Computed values

Q: What does DFT-r2SCAN give for K3PbRh3O8 in R-3m?
A: The density of states effective mass for electrons is 1.5 m_e, the effective DOS Nc (T = 300 K) is 4.5e+19 cm^-3, the spacing of the two lowest CBs is 0.53 eV, the mh* is 4.5 m_e, the valence band DOS mass is 11 m_e and the VB effective density of states at room temperature is 9.1e+20 cm^-3.

Task: estimate the DFT-r2SCAN result for LiCe2GaS5 in Cmc21.
Answer: average partial charge on lithium by Bader partitioning 0.90 e, average partial charge on cerium by Bader partitioning 1.90 e, average partial charge on gallium by Bader partitioning 1.30 e and average partial charge on sulfur by Bader partitioning -1.20 e

Task: estimate the DFT-r2SCAN result for ScPd5 in Cmmm.
Answer: free-carrier plasma frequency 4.60 eV, Fermi velocity vF (rms) 4.42 ×10⁵ m/s, electrical resistivity times electron MFP 11.7 ×10⁻¹⁶ Ω m², minimum plasma frequency 4.20 eV, max. plasma freq. 4.94 eV and ρ × λ (best axis) 10.7 ×10⁻¹⁶ Ω m²

Task: estimate the r2SCAN+U result for monoclinic NbVO4 in P21/c, No. 14.
Answer: effective electron mass at 38° to the a* axis 6.6 m_e, electron effective mass along [010] 7.6 m_e and me* (38° from [001]) 16 m_e

Q: What does r2SCAN+rVV10 give for monoclinic C6H2CdN2O4 in P21/c, No. 14?
A: The average atomic basin volume of cadmium from Bader analysis is 15.4 Å³, the average atomic basin volume of carbon from Bader analysis is 7.4 Å³, the average atomic basin volume of oxygen from Bader analysis is 16.0 Å³, the average atomic basin volume of nitrogen from Bader analysis is 13.8 Å³ and the average atomic basin volume of hydrogen from Bader analysis is 5.4 Å³.

Q: What does DFT-r2SCAN give for monoclinic EuPO4?
A: The bandgap pressure coefficient αP is 23.3 meV/GPa, the calculated ∂Eg/∂(ln V) is -2.68 eV, the calculated dE_g^dir/d ln V is -2.73 eV, the slope of ln(magnetic moment) vs. ln(volume) is 0.19 and the bulk modulus is 115 GPa.
Measurements on it find a bulk modulus of 127 GPa (polycrystal).

Q: What does DFT-r2SCAN give for trigonal SrTiTeO6 in P312, No. 149?
A: The O 2p electron count per atom (filled states) is 5.0 and the barycentre of the filled part of the O 2p band referenced to the valence band edge Ev is -1.80 eV.

Q: What does DFT-r2SCAN give for ScHfSe3 in C2/m?
A: The NN Hf–Se separation is 2.64 Å and the NN Sc–Se separation is 2.67 Å.